formula, symmetry, system, experimental value, method, remark, result
In2AlAsSb2, "Imm2, no. 44", (001) plane strained biaxially by -1.5%, -, DFT-PBE, -, average volume per atom 31.4 A^3/atom
GeSb2SeTe3, -, ultrathin sheet, -, DFT-PBE, doubtful, CBM depth below vacuum 4.17 eV
NiFe, "C2/m, no. 12", (100) plane strained biaxially by -0.75%, "unstrained Fe0.5Ni0.5 (alloy, Fm-3m): saturation moment per atom = 1.65 μB (magnetisation)", DFT-PBEsol, -, magnetization M 1.64 Bohr magnetons per atom
Ti3Ta3Al2C4, "P3m1, no. 156", -, -, rVV10, -, N(E) within ~0.4 eV of EF 0.354 states/eV per atom
ordered CuAl0.5Ga0.5O2, "P-3m1, no. 164", -, -, DFT-PBE, -, bulk modulus B 159 GPa
Au2Ni3Sn2, "Cm, no. 8", -, -, WC, -, N(E) within ~0.2 eV of EF 0.657 states/eV per atom
Mg2GeZnS4, "P4mm, no. 99", -, -, PET-OMAD-S (machine-learned potential), -, lowest Γ-point phonon frequency excluding acoustic modes (imaginary reported as negative) 35.24 1/cm
c-zirconium dioxide, -, -, "ZrO2 (monoclinic, P21/c): formation enthalpy = -259 kcal/mol (298 K)", MACE-MPA-0 (machine-learned potential), -, formation energy per atom -3.45 eV/atom
TiGeSi, C2/c, +1% uniaxial strain along [100], -, PET-OMAD-S (machine-learned potential), -, E_strained − E_unstrained 1.104 meV atom⁻¹; uniaxial normal stress (compression negative) 2.390 GPa
SnPb3TeSe3, Cm, -, -, DFT-PBE, -, average Sn-site bond length (3 nearest neighbors) 2.941 Å
RhCo6Ni5, P3m1, -, -, PET-OMat-S (machine-learned potential), -, Hill shear modulus 91.03 GPa; VRH Young's modulus 235.9 GPa; elastic modulus C11 330.5 GPa; elastic modulus C12 136.4 GPa; elastic modulus C13 109.6 GPa; elastic modulus C33 358.0 GPa
Sr3Hf2ZrO9, "P4/mmm, no. 123", "(001) biaxial strain, ε∥ = +3%, ε⊥ = 0", -, DFT-PBEsol, doubtful, hole effective mass mh* harmonically averaged over directions 1.295 m0
TaSi5C3Ge3, "P3m1, no. 156", -, -, MACE-MPA-0 (machine-learned potential), doubtful: it includes the strain energy of another functional's geometry, formation energy per atom 0.16 eV/atom
Sr4V3RuO12, "Im-3m, no. 229", -, -, PBE+U, -, formation energy per atom -2.75 eV/atom
Li2GaPTe, "P4/mmm, no. 123", -, -, PET-OMat-S (machine-learned potential), -, average volume per atom 20.3 A^3/atom
ordered Ge0.75Si0.25, "P-4m2, no. 115", under uniaxial strain of -1% in the [001] direction, -, Tersoff (force field), -, E_strained − E_unstrained 0.766 meV atom⁻¹; uniaxial normal stress (compression negative) -1.115 GPa
ordered Ta0.5Nb0.5ZrSi2, "Pmmm, no. 47", -, -, PET-MAD-S 1.6 (machine-learned potential), -, average volume per atom 17.0 A^3/atom
ordered Cd0.25Hg0.25Zn0.5Te, "P3m1, no. 156", -, -, PET-OMAD-S (machine-learned potential), -, bulk modulus B 44 GPa
HfV, "P-6m2, no. 187", -, -, DFT-PBEsol, -, N(E) within ~0.2 eV of EF 1.412 states/eV per atom; mean Fermi speed 2.393 10⁵ m/s; spin polarization near the Fermi level 46.55 %; highest spin magnetic moment among all atomic sites 0.936 μ_B
aluminum antimonide, -, -, "smallest direct gap = 2.2 eV (zincblende, 300 K)", PBE+D3, -, theoretical smallest valence-to-conduction band gap at the same k-point 1.438 eV
YHo3N4, Pm-3m, -, -, DFT-r2SCAN, -, magnetization M 1.50 Bohr magnetons per atom
C2Si, "P3m1, no. 156", -, -, DFT-r2SCAN, -, theoretical smallest valence-to-conduction band gap at the same k-point 2.813 eV
Nb3Mo3CN5, P3m1, -, -, MACE-MPA-0 (machine-learned potential), doubtful: it relaxed to a cell whose proportions differ from the given one's by over 8%; without LO-TO splitting, ω_max(Γ) 590 1/cm
Li2TiF6, P42/mnm, -, -, DFT-r2SCAN, -, theoretical VBM–CBM gap 5.11 eV